Q: What does PBE+D3(BJ) give for triclinic NaH4N3C3O4 (space group P-1, triclinic) (-2% uniaxial strain along [001])?
A: The unit-cell edge length a is 3.603 Å, the b lattice parameter is 9.228 Å, the c lattice constant is 8.985 Å, the density ρ is 1.903 g/cc, the mean nearest-neighbor separation is 1.223 Å and the shortest O–X distance (X in the first shell) is 0.987 Å.
In experiments on NaH4N3C3O4 (P-1), a = 3.597, b = 9.126, c = 9.234 Å (on the paper's own axes).

Task: estimate the PBE result for tetragonal InNi2Lu2 (space group P4/mbm, tetragonal).
Answer: density ρ 10.11 g/cc, mean nearest-neighbor separation 2.707 Å, unit-cell edge length a 7.376 Å, c lattice constant 3.514 Å and average distance from the Lu site to its 6 nearest neighbors 2.803 Å

Task: estimate the HSE06@PBE result for tetragonal ordered Si0.5Ge0.25Sn0.25 (space group P-4m2, tetragonal).
Answer: theoretical direct gap E_g,dir 0.804 eV

Q: What does LDA give for LiLaVAs2 (space group Pmmm)?
A: The atomic volume is 18.4 Å3/atom.

Task: estimate the PET-OMat-S (machine-learned potential) result for tetragonal ordered Hf0.5Ti0.5O2 (space group P-4m2, tetragonal).
Answer: atomic volume 10.7 Å3/atom

Q: What does LAK give for tetragonal cupric oxide (space group P42/mmc, tetragonal) (+1.2% uniaxial strain along [001])?
A: The atomic volume is 11.3 Å3/atom.
When unstrained CuO (C2/c) is measured, the volume is 10.13 Å³/atom (diffraction).

Task: estimate the PBEsol result for Hf2NbTiO8 (space group P-42m) (-1.5% biaxial strain in the (001) plane) (remark: doubtful).
Answer: D(E) averaged from about 0.4 eV below to about 0.4 eV above E_F 0.379 states/eV per atom

Task: estimate the PBE+D3(BJ) result for orthorhombic silicon diselenide.
Answer: static dielectric constant ε_0 7.0

Task: estimate the GFN1-xTB (tight binding) result for trigonal ordered In0.5Ga0.25Al0.25N (space group P3m1, trigonal) (+1.6% biaxial strain in the (0001) plane).
Answer: atomic volume 15.2 Å3/atom

Q: What does HSE06@PBE give for WMoO6 (space group Amm2)?
A: The theoretical direct gap E_g,dir is 2.922 eV.

Task: estimate the PBEsol result for cubic WNb (space group Pm-3m, cubic).
Answer: D(E) averaged from about 0.4 eV below to about 0.4 eV above E_F 0.682 states/eV per atom

Q: What does r2SCANh give for HfGe2SiO8 (space group Pm) (-0.8% biaxial strain in the (001) plane)?
A: The theoretical E_gap is 3.46 eV.

Q: What does LDA+U give for tetragonal CrCdF4 (space group I4/mcm, tetragonal) (+1.5% shear strain between [110] and [001])?
A: The total magnetic moment per atom is 0.67 Bohr magnetons per atom.

Task: estimate the r2SCAN result for rhombohedral Ga2ScYN4 (space group R-3m, rhombohedral).
Answer: theoretical E_gap 1.76 eV

Task: estimate the PBEsol result for trigonal Al2GaN3 (space group P-3m1, trigonal) (+3.6% biaxial strain in the (10-10) plane).
Answer: static dielectric constant ε_0 50.9

Q: What does LDA give for tetragonal CoSbO4 (space group I-4m2, tetragonal) (+1.6% biaxial strain in the (100) plane) (remark: doubtful)?
A: The maximum local spin moment is 0.639 μ_B.

Q: What does PET-OMat-S+D3(BJ) (machine-learned potential) give for B-tantalum pentoxide (+6.75% shear strain between [001] and [010])?
A: The elastic strain energy is 23.27 meV/atom and the stress in shear is 8.921 GPa.

Task: estimate the MACE-MPA-0 (machine-learned potential) result for orthorhombic PtCo (space group Imm2, orthorhombic) (remark: without LO-TO splitting).
Answer: highest phonon wavenumber at q = 0 (without LO–TO splitting) 212 cm-1

Task: estimate the SCAN result for RuCoNiAl6 (space group P3m1).
Answer: D(E) averaged from about 0.4 eV below to about 0.4 eV above E_F 0.488 states/eV per atom

Q: What does WC give for cubic Co2Mo (space group Fd-3m, cubic)?
A: The D(E) averaged from about 0.2 eV below to about 0.2 eV above E_F is 1.708 states/eV per atom, the near-E_F spin polarization is -15.25 % and the maximum local spin moment is 0.468 μ_B.

Q: What does r2SCAN give for ZrS2 (space group I41/amd)?
A: The formation energy per atom is -1.71 eV per atom.
In the lab, ZrS2 (P-3m1) shows a formation enthalpy of -135.3 kcal/mol (298 K).

Q: What does SevenNet-0 (machine-learned potential) give for rhombohedral ZrBaO2 (space group R3m, rhombohedral) (remark: without LO-TO splitting)?
A: The highest phonon wavenumber at q = 0 (without LO–TO splitting) is 561 cm-1.

Task: estimate the PBE result for monoclinic Al3La3N2O6 (space group Cm, monoclinic) (+2.4% uniaxial strain along [001]).
Answer: theoretical E_gap 2.46 eV

Task: estimate the PBEsol result for orthorhombic Cu6TaTi (space group Pmm2, orthorhombic).
Answer: D(E) averaged from about 0.2 eV below to about 0.2 eV above E_F 0.480 states/eV per atom